crystal, symmetry, case, functional, volume [Å³ per atom], lab value
Bi4Se5, P21/m, -, r2SCAN+rVV10, 29.6, -
ScPt3Al, Cmmm, -, r2SCAN, 15.5, -
NiCoMoS4, Pmmn, -, r2SCAN+rVV10, 15.4, -
Sr3Cu2O4, Cmcm, -, r2SCAN, 15.0, -
BaCaLaF7, P2_1/c, spin-paired calculation, r2SCAN+U, 15.0, -
Mg3W5Ag2, P4/nmm, -, r2SCAN, 17.2, -
VCu2Zn, Pmma, -, r2SCAN, 12.4, -
Ge5OSe4, P-3, -, r2SCAN+rVV10, 22.3, -
CaSc2Ni, P4/nmm, -, r2SCAN, 23.3, -
InMoO3, C2/m, -, r2SCAN, 16.0, -
ScMgNi5, P3m1, -, r2SCAN, 12.7, -
Ni2Ga2O5, C2, -, r2SCAN+U, 9.9, -
Zr7C2, P6_3/mmc, -, r2SCAN, 19.4, -
BaSiBi2, P2_1, -, r2SCAN, 34.8, -
anti-PbO-type CoSe, -, -, r2SCAN, 19.3, CoSe (P63/mmc): volume 15.12 Å³/atom (diffraction)
NiHfS3, P3m1, -, r2SCAN+rVV10, 18.8, -
ZrTi2O6, Pnma, -, r2SCAN+U, 10.6, -
Mg2Cr5C3, R3m, -, r2SCAN, 12.5, -
NaBaPoBr, P4/nmm, -, r2SCAN, 36.2, -
BaV4O10·4H2O, P-1, -, r2SCAN+U, 10.5, -
RaAg2Au3, Cmmm, no spin, r2SCAN, 23.0, -
In2VAsSe6, P2_1/m, -, r2SCAN+rVV10, 24.8, -
Ba4Ga10Sb4O17, P1, spin-paired calculation, r2SCAN, 16.8, -
MgAuAl3, Cmcm, -, r2SCAN, 17.8, -
La2PtSe4, P21/c, -, r2SCAN+rVV10, 25.1, -
Mg3HfO5, C2/m, -, r2SCAN, 11.1, -
Zn2InN, Pmc2_1, -, r2SCAN, 15.4, -
alpha-KNO3, -, -, r2SCAN+rVV10, 14.9, "volume 15.96 Å³/atom (298 K, diffraction)"
Ca4N2ClF, R-3m, -, r2SCAN, 17.1, -
Ca2SnS4, P2_1/m, -, r2SCAN+rVV10, 23.0, -
Ge2S3, Cmcm, -, r2SCAN+rVV10, 24.5, -
Cr2ZrGeSe6, Fdd2, -, r2SCAN, 23.1, -